First-principles data

Crystal & Symmetry & Method & Remark & Highest optical phonon frequency at Γ [cm-1] & experimental value \\
\hline
cubic Cs2AgBiBr6 (cesium silver bismuth bromide) & Fm-3m & r²SCAN+D3 & without LO-TO splitting & 180 & highest zone-centre phonon 177.3 cm⁻¹ (single crystal, multi-wavelength Raman spectroscopy) \\